Relaxed structures from a DFT study of interstitial Cu in La2O3 (Ia-3)

They can include metastable forms and reference structures, such as a clean host or a free molecule. Learned potentials proposed many of the starting structures, and made any amorphous part.

A periodic cell (CuLa64O96, atomic moments summing to 0.4 μB), relaxed in r2SCAN:
161
Lattice="-11.3787 -11.3787 0 -11.3787 0 -11.3787 0 -11.3787 -11.3787" pbc="T T T"
O -12.987 -12.899 -21.603
O -15.913 -15.505 -21.283
O -18.507 -18.24 -21.165
Cu -10.853 -11.059 -20.216
La -14.547 -17.077 -19.904
La -13.907 -11.403 -19.891
La -17.054 -14.227 -19.581
La -11.472 -8.337 -19.598
O -9.927 -10.256 -18.714
O -18.504 -15.9 -18.646
O -15.589 -12.554 -18.636
O -18.202 -21.179 -18.531
O -15.894 -18.656 -18.528
O -12.509 -12.943 -18.532
O -21.178 -18.516 -18.217
O -15.462 -15.608 -18.216
O -12.988 -9.884 -18.214
La -14.209 -19.579 -17.064
La -17.057 -17.071 -17.066
La -19.889 -14.543 -17.066
La -14.21 -13.903 -17.055
La -17.047 -11.37 -17.066
La -8.526 -8.854 -17.085
La -11.405 -11.354 -17.024
La -11.356 -5.666 -17.022
O -15.473 -21.287 -15.897
O -18.662 -18.539 -15.926
O -12.944 -15.597 -15.91
O -9.794 -12.831 -15.91
O -15.482 -9.912 -15.89
O -12.522 -18.648 -15.62
O -18.204 -15.488 -15.603
O -15.887 -12.965 -15.606
O -10.201 -9.773 -15.625
O -12.529 -7.265 -15.562
O -15.604 -18.226 -15.484
O -21.267 -15.888 -15.461
O -9.906 -15.908 -15.479
O -12.831 -12.537 -15.476
O -7.142 -10.209 -15.492
La -17.058 -19.905 -14.54
La -11.364 -14.233 -14.533
La -19.571 -17.063 -14.224
La -13.89 -17.061 -14.225
La -14.539 -11.369 -14.22
La -8.844 -11.375 -14.227
La -3.181 -11.361 -14.213
La -13.887 -5.687 -14.205
La -11.365 -19.902 -13.909
La -17.046 -14.222 -13.899
La -5.686 -14.224 -13.888
La -11.362 -8.523 -13.886
O -12.851 -21.575 -12.962
O -15.602 -15.899 -12.968
O -18.503 -12.534 -12.957
O -7.134 -12.526 -12.963
O -12.822 -10.213 -12.967
O -9.904 -6.838 -12.961
O -9.917 -18.26 -12.938
O -21.531 -13.025 -12.87
O -6.857 -7.263 -12.851
O -12.54 -15.492 -12.832
O -10.2 -12.957 -12.841
O -15.888 -9.788 -12.836
O -4.51 -9.76 -12.819
O -12.529 -4.091 -12.83
O -12.979 -18.546 -12.604
O -18.659 -15.583 -12.542
O -7.265 -15.608 -12.532
O -15.461 -12.834 -12.548
O -4.09 -12.838 -12.532
O -9.771 -9.911 -12.547
O -12.945 -7.146 -12.521
La -8.549 -19.623 -11.358
La -17.068 -17.058 -11.383
La -14.204 -14.541 -11.374
La -19.874 -13.9 -11.379
La -8.524 -13.898 -11.372
La -17.026 -11.378 -11.39
La -11.356 -11.373 -11.374
La -5.663 -11.361 -11.38
La -14.197 -8.864 -11.374
La -8.524 -8.199 -11.377
La -17.073 -5.708 -11.376
La -11.362 -5.685 -11.383
La -14.239 -3.198 -11.371
La -11.431 -17.123 -11.31
La -2.777 -8.81 -11.317
O -4.187 -7.17 -10.28
O -9.784 -15.603 -10.197
O -12.944 -12.818 -10.221
O -18.595 -9.928 -10.22
O -7.254 -9.912 -10.221
O -15.468 -7.16 -10.219
O -9.787 -4.2 -10.212
O -10.138 -18.638 -9.886
O -15.893 -15.494 -9.922
O -18.188 -12.975 -9.908
O -6.823 -12.958 -9.914
O -12.515 -9.786 -9.914
O -10.211 -7.264 -9.916
O -12.839 -15.83 -9.774
O -9.892 -12.528 -9.799
O -15.577 -10.222 -9.792
O -4.166 -10.201 -9.788
O -0.893 -10.031 -9.812
O -7.163 -6.841 -9.793
O -12.833 -4.556 -9.784
O -9.929 -1.124 -9.776
La -11.357 -14.215 -8.852
La -17.035 -8.526 -8.872
La -5.682 -8.523 -8.87
La -11.397 -2.892 -8.856
La -3.129 -5.74 -8.586
La -8.832 -17.053 -8.532
La -19.414 -11.4 -8.52
La -13.872 -11.377 -8.53
La -8.186 -11.377 -8.534
La -8.851 -5.687 -8.533
La -11.365 -8.53 -8.203
La -5.637 -2.882 -8.186
O -15.581 -12.538 -7.264
O -9.903 -10.218 -7.277
O -12.83 -6.846 -7.271
O -7.143 -4.533 -7.267
O -6.833 -9.798 -7.151
O -4.528 -7.277 -7.158
O -10.215 -4.105 -7.152
O -10.191 -15.471 -7.132
O -12.523 -12.957 -7.135
O -1.487 -6.747 -7.135
O -9.778 -7.149 -6.851
O -7.253 -12.838 -6.847
O -12.951 -9.907 -6.845
O -4.087 -4.227 -6.834
O -7.218 -1.479 -6.823
La -14.206 -13.898 -5.682
La -17.033 -11.381 -5.664
La -11.368 -11.371 -5.684
La -8.519 -8.86 -5.696
La -2.847 -8.184 -5.663
La -11.366 -5.691 -5.686
La -5.676 -5.687 -5.688
La -8.524 -3.172 -5.683
O -9.779 -12.834 -4.54
O -7.273 -7.151 -4.517
O -1.572 -4.213 -4.498
O -10.196 -9.791 -4.233
O -6.848 -4.102 -4.218
O -4.516 -1.581 -4.215
O -12.823 -12.518 -4.072
O -7.136 -10.219 -4.109
O -4.229 -6.842 -4.083
La -11.363 -14.231 -3.182
La -5.689 -8.528 -3.161
La -8.828 -11.382 -2.863
La -8.213 -5.698 -2.825
O -4.231 -4.538 -1.581
O -6.862 -7.291 -1.448
O -9.809 -9.965 -1.183
La -0.068 -0.117 -0.187

A periodic cell (CuLa64O96, charge +2, atomic moments summing to 0.9 μB), relaxed in r2SCAN:
161
Lattice="-11.3787 -11.3787 0 -11.3787 0 -11.3787 0 -11.3787 -11.3787" pbc="T T T"
O -12.959 -12.866 -21.601
O -15.92 -15.512 -21.299
O -18.55 -18.252 -21.185
Cu -10.985 -11.09 -20.281
La -14.556 -17.092 -19.919
La -13.971 -11.424 -19.882
La -17.073 -14.245 -19.597
La -11.431 -8.324 -19.541
O -9.998 -10.34 -18.863
O -18.524 -15.92 -18.661
O -12.523 -12.93 -18.553
O -15.608 -12.569 -18.648
O -18.23 -21.183 -18.538
O -15.906 -18.666 -18.539
O -12.982 -9.887 -18.256
O -21.19 -18.569 -18.235
O -15.477 -15.619 -18.232
La -14.215 -19.589 -17.077
La -17.056 -17.073 -17.078
La -19.896 -14.553 -17.075
La -14.23 -13.926 -17.06
La -17.072 -11.39 -17.068
La -8.492 -8.854 -17.056
La -11.44 -11.38 -17.008
La -11.374 -5.661 -17.031
O -15.485 -21.295 -15.906
O -18.673 -18.555 -15.933
O -12.961 -15.614 -15.913
O -9.815 -12.832 -15.934
O -15.484 -9.921 -15.918
O -10.204 -9.782 -15.671
O -12.537 -18.658 -15.604
O -18.216 -15.499 -15.608
O -15.894 -12.982 -15.617
O -12.541 -7.273 -15.607
O -15.61 -18.229 -15.488
O -21.282 -15.917 -15.486
O -9.911 -15.913 -15.483
O -12.843 -12.547 -15.498
O -7.147 -10.206 -15.5
La -17.059 -19.904 -14.554
La -11.37 -14.237 -14.555
La -19.574 -17.069 -14.226
La -13.893 -17.075 -14.226
La -14.546 -11.375 -14.232
La -8.853 -11.386 -14.238
La -3.201 -11.387 -14.249
La -13.898 -5.696 -14.216
La -11.364 -19.897 -13.918
La -17.041 -14.234 -13.909
La -5.692 -14.236 -13.897
La -11.367 -8.528 -13.907
O -12.872 -21.579 -12.983
O -9.912 -18.257 -12.96
O -15.599 -15.917 -12.968
O -18.509 -12.557 -12.967
O -7.136 -12.526 -12.978
O -12.823 -10.218 -12.988
O -9.904 -6.844 -12.975
O -12.535 -15.486 -12.852
O -21.542 -13.043 -12.852
O -10.201 -12.967 -12.86
O -15.888 -9.8 -12.854
O -6.844 -7.265 -12.855
O -4.499 -9.748 -12.823
O -12.539 -4.09 -12.844
O -15.46 -12.847 -12.558
O -9.777 -9.917 -12.571
O -12.962 -18.549 -12.525
O -18.652 -15.598 -12.523
O -7.27 -15.611 -12.547
O -4.09 -12.837 -12.538
O -12.942 -7.152 -12.546
La -8.563 -19.624 -11.369
La -17.048 -17.081 -11.388
La -11.367 -17.046 -11.398
La -14.208 -14.551 -11.384
La -19.851 -13.93 -11.392
La -8.523 -13.892 -11.387
La -17.021 -11.379 -11.415
La -11.364 -11.385 -11.392
La -5.691 -11.381 -11.387
La -14.199 -8.869 -11.389
La -2.855 -8.859 -11.397
La -8.526 -8.21 -11.389
La -11.366 -5.692 -11.4
La -14.249 -3.204 -11.382
O -9.773 -15.604 -10.221
O -12.946 -12.848 -10.223
O -18.604 -9.928 -10.247
O -7.253 -9.916 -10.227
O -15.487 -7.169 -10.232
O -4.077 -7.171 -10.239
O -9.799 -4.184 -10.211
O -10.257 -18.627 -9.908
O -15.901 -15.491 -9.92
O -18.205 -12.979 -9.921
O -6.826 -12.958 -9.929
O -12.521 -9.8 -9.929
O -10.205 -7.264 -9.931
O -12.832 -15.917 -9.802
O -9.903 -12.544 -9.807
O -15.588 -10.229 -9.804
O -4.17 -10.203 -9.813
O -0.883 -10.012 -9.802
O -7.136 -6.852 -9.801
O -12.848 -4.561 -9.8
O -9.96 -1.072 -9.664
La -11.366 -14.226 -8.864
La -17.042 -8.526 -8.89
La -5.685 -8.532 -8.865
La -11.425 -2.939 -8.841
La -8.843 -17.052 -8.549
La -19.375 -11.403 -8.54
La -13.877 -11.383 -8.54
La -8.198 -11.383 -8.542
La -8.849 -5.699 -8.541
La -3.19 -5.665 -8.539
La -11.369 -8.539 -8.217
La -5.658 -2.874 -8.188
O -15.588 -12.54 -7.269
O -9.907 -10.223 -7.279
O -12.836 -6.856 -7.275
O -7.151 -4.535 -7.272
O -10.201 -15.499 -7.15
O -6.831 -9.804 -7.161
O -4.535 -7.264 -7.159
O -1.49 -6.769 -7.242
O -10.23 -4.125 -7.155
O -12.523 -12.972 -7.143
O -7.268 -12.852 -6.861
O -12.952 -9.918 -6.851
O -9.78 -7.158 -6.863
O -4.1 -4.219 -6.842
O -7.222 -1.48 -6.832
La -14.206 -13.895 -5.691
La -17.035 -11.391 -5.672
La -11.367 -11.376 -5.693
La -8.524 -8.864 -5.706
La -2.872 -8.197 -5.676
La -11.368 -5.711 -5.688
La -5.696 -5.691 -5.68
La -8.536 -3.18 -5.692
O -9.779 -12.847 -4.532
O -7.272 -7.157 -4.528
O -1.573 -4.226 -4.524
O -10.198 -9.797 -4.229
O -6.855 -4.104 -4.227
O -4.518 -1.587 -4.226
O -12.826 -12.53 -4.066
O -7.142 -10.23 -4.112
O -4.231 -6.853 -4.096
La -11.368 -14.254 -3.203
La -5.695 -8.536 -3.171
La -8.819 -11.39 -2.879
La -8.205 -5.701 -2.845
O -4.232 -4.542 -1.585
O -6.88 -7.31 -1.453
O -9.843 -9.987 -1.179
La -11.484 -11.524 -0.312
La -5.706 -5.713 -0.013

A periodic cell (CuLa64O96, charge +3), relaxed in r2SCAN:
161
Lattice="-11.3787 -11.3787 0 -11.3787 0 -11.3787 0 -11.3787 -11.3787" pbc="T T T"
O -12.932 -12.842 -21.604
O -15.879 -15.541 -21.332
O -18.526 -18.213 -21.158
La -14.509 -17.115 -19.917
La -13.756 -11.406 -19.884
La -17.07 -14.434 -19.691
La -11.371 -8.531 -19.556
O -15.641 -12.611 -18.82
O -18.556 -15.888 -18.63
O -9.917 -10.227 -18.648
O -18.222 -21.178 -18.513
O -15.896 -18.654 -18.511
O -12.562 -12.977 -18.521
O -15.484 -15.615 -18.261
O -21.185 -18.546 -18.218
O -12.941 -9.929 -18.195
La -14.184 -13.953 -17.054
La -8.524 -8.873 -17.056
La -11.395 -5.712 -17.067
La -14.223 -19.596 -17.048
La -17.05 -17.092 -17.044
La -19.943 -14.601 -17.03
La -11.347 -11.385 -17.036
La -17.115 -11.453 -16.572
O -15.473 -21.297 -15.851
O -18.634 -18.531 -15.899
O -12.973 -15.601 -15.935
O -9.782 -12.847 -15.893
O -15.504 -9.976 -15.859
O -12.543 -18.643 -15.592
O -18.227 -15.456 -15.607
O -10.214 -9.805 -15.593
O -12.552 -7.288 -15.613
O -15.608 -18.226 -15.463
O -21.246 -15.874 -15.535
O -9.917 -15.917 -15.477
O -15.843 -13.049 -15.544
O -12.832 -12.563 -15.478
O -7.144 -10.221 -15.456
La -17.073 -19.921 -14.529
La -11.361 -14.231 -14.543
La -19.574 -17.08 -14.221
La -13.892 -17.057 -14.229
La -8.867 -11.376 -14.214
La -3.166 -11.386 -14.198
La -13.88 -5.685 -14.225
La -14.48 -11.409 -14.138
La -11.358 -19.895 -13.908
La -5.683 -14.238 -13.89
La -11.38 -8.525 -13.898
La -17.057 -14.271 -13.828
O -12.833 -21.565 -12.959
O -9.92 -18.225 -12.953
O -18.517 -12.531 -13.009
O -12.828 -10.222 -12.956
O -9.923 -6.83 -12.988
O -15.599 -15.944 -12.938
O -7.152 -12.54 -12.933
O -12.52 -4.086 -12.853
O -12.537 -15.495 -12.838
O -10.21 -12.987 -12.837
O -21.599 -12.946 -12.844
O -15.882 -9.799 -12.829
O -6.856 -7.269 -12.841
O -4.516 -9.783 -12.725
O -12.976 -18.539 -12.533
O -18.647 -15.615 -12.525
O -7.269 -15.618 -12.532
O -15.469 -12.856 -12.509
O -4.13 -12.829 -12.495
O -9.815 -9.923 -12.526
O -12.964 -7.148 -12.537
La -8.537 -19.585 -11.356
La -11.364 -17.062 -11.371
La -14.222 -14.574 -11.354
La -19.908 -13.892 -11.363
La -8.556 -13.945 -11.399
La -22.744 -11.378 -11.375
La -17.059 -11.371 -11.367
La -11.414 -11.403 -11.397
La -5.762 -11.412 -11.414
La -14.212 -8.864 -11.355
La -2.77 -8.793 -11.437
La -8.57 -8.187 -11.405
La -17.048 -5.728 -11.398
La -11.385 -5.683 -11.383
La -5.698 -5.691 -11.381
La -14.201 -3.177 -11.389
O -9.799 -15.625 -10.202
O -12.977 -12.864 -10.197
O -18.649 -9.914 -10.211
O -7.362 -9.908 -10.223
O -15.472 -7.174 -10.204
O -4.13 -7.245 -10.186
O -9.793 -4.212 -10.222
O -10.231 -18.665 -9.902
O -15.905 -15.527 -9.901
O -18.222 -12.97 -9.922
O -6.877 -12.952 -9.906
O -12.518 -9.812 -9.905
O -1.24 -9.793 -9.904
O -10.232 -7.262 -9.915
O -12.846 -15.94 -9.778
O -9.963 -12.587 -9.816
O -15.602 -10.226 -9.783
O -7.183 -6.814 -9.804
O -12.832 -4.528 -9.797
O -9.913 -1.152 -9.798
O -4.584 -10.557 -9.209
La -5.747 -8.403 -8.855
La -11.355 -2.862 -8.869
La -11.413 -14.256 -8.844
La -17.063 -8.543 -8.847
La -8.395 -11.344 -8.683
La -8.877 -17.096 -8.524
La -19.573 -11.383 -8.519
La -13.895 -11.381 -8.521
La -8.876 -5.666 -8.531
La -3.172 -5.695 -8.512
La -11.386 -8.524 -8.208
La -5.681 -2.845 -8.198
Cu -5.616 -11.446 -7.949
O -9.884 -10.205 -7.264
O -6.664 -9.995 -7.26
O -12.822 -6.862 -7.26
O -7.145 -4.534 -7.268
O -15.592 -12.546 -7.25
O -1.483 -6.87 -7.25
O -10.207 -15.486 -7.132
O -12.517 -12.957 -7.129
O -6.878 -12.565 -7.065
O -4.575 -7.273 -7.139
O -10.222 -4.114 -7.147
O -12.945 -9.915 -6.832
O -9.759 -7.179 -6.83
O -4.081 -4.23 -6.84
O -7.258 -1.468 -6.838
La -14.219 -13.891 -5.672
La -11.392 -11.372 -5.681
La -8.536 -8.859 -5.673
La -2.857 -8.226 -5.684
La -11.352 -5.709 -5.68
La -5.685 -5.663 -5.67
La -8.526 -3.171 -5.688
La -5.681 -0.007 -5.673
O -9.709 -12.808 -4.574
O -7.27 -7.167 -4.536
O -1.552 -4.22 -4.523
O -10.176 -9.741 -4.251
O -6.854 -4.103 -4.213
O -4.51 -1.585 -4.196
O -12.808 -12.525 -4.072
O -4.215 -6.861 -4.097
O -7.171 -10.155 -4.015
La -11.376 -14.226 -3.17
La -5.662 -8.466 -3.102
La -8.894 -11.367 -2.789
La -8.214 -5.691 -2.847
O -4.216 -4.529 -1.595
O -6.857 -7.275 -1.45
O -9.808 -9.906 -1.143

A periodic cell (CuLa32O48, charge +3), relaxed in r2SCAN with forces of up to 0.14 eV/Å left:
81
Lattice="0 0 -11.3787 0 11.3787 0 11.3787 0 0" pbc="T T T"
La 8.526 8.216 -11.357
La 2.841 8.872 -11.355
La 0 0.044 -11.316
La 8.476 2.479 -11.335
La 2.934 3.089 -11.303
La 5.644 5.708 -11.307
La 11.309 5.657 -11.272
La 5.697 11.343 -11.333
O 4.088 1.451 -10.188
O 7.239 4.226 -10.197
O 1.552 7.136 -10.235
O 9.79 9.918 -10.221
O 1.204 4.061 -9.99
O 10.19 1.577 -9.882
O 6.878 7.303 -9.898
O 4.522 9.767 -9.872
O 4.241 4.492 -9.756
O 9.902 6.853 -9.79
O 1.459 10.229 -9.766
O 7.13 1.125 -9.727
La 0 8.568 -8.877
La 5.707 2.815 -8.804
La 2.565 5.708 -8.585
La 8.181 5.677 -8.546
La 3.175 11.356 -8.493
La 8.856 11.367 -8.502
La 0.016 2.798 -8.243
La 5.71 8.538 -8.175
O 1.458 1.165 -7.273
O 9.919 4.5 -7.313
O 4.249 6.861 -7.281
O 1.209 7.322 -7.183
O 7.2 10.171 -7.178
O 4.511 1.573 -7.119
O 6.899 4.058 -7.108
O 10.199 9.76 -7.121
O 1.589 4.257 -6.912
O 9.798 1.477 -6.825
O 7.34 7.115 -6.787
O 4.108 9.897 -6.806
La 0.013 5.714 -6.002
La 0.008 0.01 -5.713
La 5.692 0.014 -5.665
La 2.831 2.539 -5.689
La 8.539 3.178 -5.675
La 5.669 5.674 -5.709
La 2.872 8.245 -5.692
La 8.512 8.872 -5.673
O 7.28 1.489 -4.52
O 4.108 4.233 -4.527
O 1.606 9.942 -4.48
O 1.121 1.592 -4.225
O 10.106 6.938 -4.232
O 4.507 7.268 -4.222
O 6.855 9.782 -4.212
O 4.217 1.179 -4.107
O 10.373 4.313 -4.093
O 7.131 4.497 -4.103
O 9.89 10.23 -4.108
O 1.401 6.88 -4.022
La 5.658 2.818 -3.157
Cu 11.333 5.911 -3.184
La 0.022 8.793 -3.09
La 8.16 -0.001 -2.818
La 2.552 0.062 -2.818
La 3.271 5.721 -2.848
La 8.612 5.591 -2.681
La 11.306 2.737 -2.51
La 5.659 8.57 -2.49
O 1.058 4.937 -2.072
O 9.885 1.106 -1.557
O 4.222 10.239 -1.554
O 7.101 6.878 -1.511
O 10.328 7.114 -1.54
O 6.803 1.569 -1.439
O 4.459 4.125 -1.445
O 1.172 9.894 -1.408
O 1.566 1.58 -1.175
O 9.683 4.176 -1.123
O 4.102 7.166 -1.136
O 7.267 9.894 -1.131

A periodic cell (CuLa32O48, charge -1), relaxed in r2SCAN with forces of up to 0.25 eV/Å left:
81
Lattice="0 0 -11.3787 0 11.3787 0 11.3787 0 0" pbc="T T T"
La 5.688 5.73 -11.377
O 4.106 1.48 -10.241
O 7.295 4.264 -10.241
O 1.591 7.171 -10.238
O 9.8 9.924 -10.23
O 1.159 4.118 -9.954
O 10.205 1.587 -9.94
O 6.87 7.297 -9.937
O 4.548 9.82 -9.95
O 7.157 1.167 -9.815
O 4.226 4.543 -9.822
O 9.935 6.872 -9.805
O 1.48 10.232 -9.802
La 5.706 2.868 -8.903
La 0.015 8.555 -8.867
La 2.507 5.662 -8.558
La 3.177 0.039 -8.534
La 8.854 0.01 -8.546
La 8.22 5.718 -8.547
La 11.36 2.875 -8.249
La 5.691 8.54 -8.218
O 1.39 1.241 -7.466
O 9.9 4.558 -7.277
O 4.249 6.756 -7.314
O 7.133 10.258 -7.271
O 4.632 1.672 -7.181
O 6.882 4.12 -7.191
O 1.132 7.222 -7.189
O 10.212 9.817 -7.167
O 4.093 9.709 -6.952
O 9.774 1.475 -6.872
O 1.575 4.223 -6.868
O 7.291 7.178 -6.869
La 0.001 0.058 -5.714
La 5.663 0.076 -5.674
La 2.867 2.459 -5.671
La 8.533 3.19 -5.709
La 5.713 5.663 -5.712
La 11.368 5.658 -5.694
La 2.845 8.016 -5.715
La 8.525 8.899 -5.701
Cu 2.868 10.863 -5.66
O 1.5 9.716 -4.589
O 7.293 1.485 -4.526
O 4.13 4.257 -4.533
O 9.787 7.178 -4.548
O 1.066 1.671 -4.224
O 10.197 4.116 -4.227
O 7.204 4.588 -4.152
O 4.56 7.239 -4.229
O 6.839 9.83 -4.238
O 1.451 6.767 -4.096
O 9.915 10.254 -4.126
O 4.302 1.359 -3.818
La 11.376 8.538 -3.202
La 5.752 2.928 -3.123
La 8.211 0.018 -2.852
La 2.544 0.057 -2.877
La 8.871 5.723 -2.864
La 3.192 5.674 -2.848
La 11.369 2.872 -2.507
La 5.685 8.547 -2.541
O 9.921 1.167 -1.587
O 1.471 4.545 -1.585
O 7.151 6.866 -1.601
O 4.223 10.228 -1.612
O 10.215 7.292 -1.466
O 1.161 9.809 -1.478
O 6.893 1.602 -1.445
O 4.541 4.149 -1.435
O 1.583 1.482 -1.165
O 9.781 4.261 -1.164
O 4.105 7.179 -1.171
O 7.275 9.928 -1.175
La 0.011 0.01 -0.011
La 5.683 0.022 -0.025
La 8.547 2.535 -0.003
La 2.851 3.184 -0.02
La 0.009 5.714 -0.022
La 8.539 8.227 -0.017
La 2.85 8.894 -0.016

A periodic cell (CuLa32O48, charge -1), relaxed in r2SCAN with forces of up to 0.18 eV/Å left:
81
Lattice="0 0 -11.3787 0 11.3787 0 11.3787 0 0" pbc="T T T"
La 5.717 5.641 -11.356
La 0.043 5.686 -11.375
La 2.92 3.182 -11.35
O 9.857 9.89 -10.316
O 4.16 1.463 -10.213
O 7.329 4.191 -10.196
O 1.625 7.152 -10.231
O 7.218 1.081 -9.982
O 4.533 9.802 -9.968
O 10.252 1.586 -9.937
O 1.195 4.1 -9.919
O 6.875 7.265 -9.94
O 4.262 4.539 -9.786
O 9.953 6.861 -9.814
O 1.478 10.222 -9.834
La 0.036 8.539 -8.892
La 5.863 2.695 -8.721
La 3.162 0.027 -8.573
La 2.566 5.68 -8.55
La 8.895 11.354 -8.645
La 8.212 5.719 -8.542
La 5.693 8.53 -8.255
La 11.374 2.86 -8.204
O 1.439 1.178 -7.31
O 9.944 4.599 -7.271
O 4.228 6.865 -7.27
O 7.179 10.067 -7.345
O 4.37 1.592 -7.155
O 6.829 4.282 -7.161
O 1.19 7.3 -7.17
O 10.252 9.799 -7.197
O 1.592 4.252 -6.863
O 7.289 7.17 -6.853
O 4.07 9.913 -6.914
O 9.891 1.514 -6.782
Cu 7.659 1.182 -6.658
La 0.014 0.014 -5.712
La 2.828 2.553 -5.697
La 8.569 3.388 -5.668
La 0.047 5.742 -5.696
La 5.69 5.749 -5.694
La 2.854 8.221 -5.703
La 8.538 8.882 -5.73
La 5.569 11.333 -5.685
O 7.367 1.508 -4.453
O 4.109 4.259 -4.532
O 9.82 7.175 -4.542
O 1.62 9.93 -4.536
O 1.172 1.591 -4.225
O 10.321 4.182 -4.194
O 4.526 7.322 -4.22
O 6.869 9.796 -4.239
O 4.23 1.198 -4.098
O 7.178 4.604 -4.087
O 1.49 6.872 -4.1
O 9.944 10.226 -4.126
La 5.728 2.863 -3.212
La 0.017 8.557 -3.193
La 2.535 0.015 -2.856
La 8.237 0.008 -2.867
La 3.207 5.701 -2.836
La 8.913 5.731 -2.833
La 0.048 2.865 -2.513
La 5.729 8.526 -2.52
O 9.959 1.176 -1.611
O 1.512 4.543 -1.577
O 7.189 6.842 -1.58
O 4.238 10.197 -1.64
O 6.863 1.607 -1.51
O 4.568 4.1 -1.471
O 10.263 7.285 -1.473
O 1.186 9.804 -1.489
O 1.639 1.474 -1.158
O 9.837 4.246 -1.164
O 4.144 7.14 -1.152
O 7.296 9.911 -1.178
La 5.694 0.019 -0.059
La 0.039 0.011 -0.036
La 8.552 2.515 -0.037
La 8.559 8.203 -0.024
La 2.873 8.86 -0.026

A periodic cell (CuLa32O48, charge -1), relaxed in r2SCAN:
81
Lattice="0 0 -11.3787 0 11.3787 0 11.3787 0 0" pbc="T T T"
La 2.842 8.855 -11.373
O 4.246 1.482 -10.288
O 7.264 4.237 -10.225
O 1.59 7.147 -10.234
O 9.781 9.913 -10.214
Cu 1.519 1.511 -9.852
O 10.073 1.611 -9.906
O 1.097 4.247 -9.904
O 6.846 7.279 -9.92
O 4.551 9.774 -9.91
O 7.145 1.149 -9.794
O 4.215 4.546 -9.822
O 9.898 6.848 -9.808
O 1.482 10.074 -9.775
La 5.682 2.834 -8.889
La 11.376 8.525 -8.858
La 2.494 5.681 -8.55
La 8.855 0.014 -8.542
La 8.197 5.692 -8.542
La 3.223 11.339 -8.524
La 11.34 2.86 -8.167
La 5.698 8.522 -8.197
O 9.881 4.582 -7.251
O 4.232 6.842 -7.275
O 7.148 10.212 -7.272
O 4.547 1.561 -7.167
O 6.842 4.111 -7.152
O 1.482 1.098 -7.14
O 1.16 7.267 -7.148
O 10.206 9.788 -7.144
O 9.775 1.477 -6.834
O 1.561 4.218 -6.838
O 7.275 7.15 -6.849
O 4.135 9.88 -6.803
La -0.001 0 -5.682
La 2.835 2.495 -5.702
La 8.522 3.188 -5.687
La 5.683 5.684 -5.699
La 11.374 5.696 -5.684
La 2.844 8.197 -5.692
La 8.539 8.863 -5.693
La 5.701 11.373 -5.69
O 7.279 1.465 -4.537
O 4.109 4.232 -4.541
O 9.792 7.152 -4.533
O 1.576 9.898 -4.538
O 1.151 1.592 -4.239
O 10.211 4.115 -4.237
O 4.535 7.274 -4.233
O 6.852 9.792 -4.233
O 4.239 1.16 -4.119
O 7.15 4.536 -4.108
O 1.465 6.848 -4.105
O 9.907 10.201 -4.087
La 5.691 2.845 -3.186
La 0 8.535 -3.176
La 3.186 5.694 -2.86
La 2.529 11.376 -2.865
La 8.21 -0.001 -2.85
La 8.861 5.693 -2.846
La 0.01 2.843 -2.531
La 5.692 8.538 -2.524
O 9.911 1.172 -1.603
O 1.472 4.549 -1.608
O 7.151 6.852 -1.592
O 4.241 10.205 -1.598
O 6.846 1.576 -1.487
O 4.578 4.133 -1.501
O 10.198 7.299 -1.479
O 1.171 9.783 -1.474
O 1.607 1.478 -1.314
O 9.784 4.242 -1.179
O 4.112 7.148 -1.173
O 7.297 9.906 -1.185
La 5.703 0 -0.007
La 8.522 2.528 -0.009
La 2.852 3.213 -0.037
La 5.692 5.699 -0.01
La 11.375 5.705 -0.007
La 8.533 8.209 -0.005
La 11.345 11.347 -0.042

A periodic cell (CuLa32O48, atomic moments summing to 0.6 μB), relaxed in r2SCAN with forces of up to 0.16 eV/Å left:
81
Lattice="0 0 -11.3787 0 11.3787 0 11.3787 0 0" pbc="T T T"
La 11.375 5.692 -11.375
O 9.913 9.943 -10.356
O 7.246 4.148 -10.264
O 4.097 1.456 -10.228
O 1.583 7.151 -10.223
O 10.22 1.584 -9.92
O 1.161 4.105 -9.921
O 6.864 7.229 -9.918
O 4.526 9.783 -9.921
O 7.152 1.121 -9.813
O 4.235 4.521 -9.798
O 9.875 6.853 -9.759
O 1.497 10.234 -9.808
La 5.668 2.79 -8.881
La 0.025 8.565 -8.869
La 8.196 5.468 -8.563
Cu 8.41 8.171 -8.637
La 8.861 11.315 -8.565
La 3.167 0.003 -8.531
La 2.521 5.686 -8.54
La 0.007 2.82 -8.212
La 5.646 8.574 -8.202
O 1.474 1.171 -7.274
O 9.915 4.476 -7.282
O 4.239 6.848 -7.281
O 4.517 1.585 -7.153
O 6.843 4.05 -7.15
O 1.162 7.268 -7.166
O 7.119 10.321 -7.18
O 10.329 9.87 -7.127
O 9.791 1.449 -6.86
O 1.586 4.234 -6.859
O 7.343 7.135 -6.936
O 4.087 9.914 -6.852
La 0.013 0.033 -5.671
La 5.673 0.004 -5.66
La 2.856 2.538 -5.695
La 8.549 3.128 -5.674
La 5.708 5.69 -5.707
La 11.367 5.694 -5.714
La 2.836 8.196 -5.7
La 8.567 8.9 -5.701
O 7.275 1.463 -4.51
O 4.129 4.251 -4.55
O 9.798 7.163 -4.543
O 1.607 9.918 -4.529
O 1.189 1.622 -4.224
O 10.224 4.105 -4.237
O 4.536 7.27 -4.248
O 6.861 9.781 -4.22
O 4.226 1.204 -4.081
O 7.166 4.536 -4.122
O 1.462 6.84 -4.127
O 9.928 10.213 -4.1
La 5.701 2.863 -3.172
La 0.023 8.537 -3.183
La 2.531 0.012 -2.854
La 8.214 0 -2.855
La 3.178 5.696 -2.859
La 8.876 5.689 -2.861
La 0.013 2.862 -2.522
La 5.688 8.525 -2.537
O 9.936 1.17 -1.617
O 1.461 4.558 -1.578
O 7.16 6.851 -1.606
O 4.232 10.208 -1.598
O 6.849 1.571 -1.471
O 4.531 4.118 -1.474
O 10.244 7.267 -1.481
O 1.184 9.797 -1.478
O 1.624 1.495 -1.192
O 9.79 4.23 -1.157
O 4.107 7.144 -1.171
O 7.272 9.916 -1.185
La 8.556 8.24 -0.081
La 0.046 0.026 -0.017
La 8.549 2.475 -0.025
La 2.85 3.192 -0.011
La 5.695 5.69 -0.01
La 2.844 8.857 -0.015
La 5.688 11.362 -0.013
